Computed values

compound	symmetry	case	method	average volume per atom [Å3/atom]	expt.
tetragonal Sr3Ru2O7	I4/mmm, #139	ε_biax = +2% in the (110) plane	MACE-MPA-0 (machine-learned potential)	14	unstrained Sr3Ru2O7 (I4/mmm): volume = 12.96 Å³/atom (diffraction)
tetragonal Ba2Pt4GeSb3	P-4m2, #115	ε_biax = +1.6% in the (110) plane	DFT (PBEsol)	23	-
orthorhombic CdHgS2	Pna2_1, #33	ε_biax = +0.75% in the (001) plane	DFT (r2SCAN)	26	-
tetragonal Hf3VCo4	P4/mmm, #123	ε_biax = +1% in the (001) plane	DFT (r2SCAN)	15	-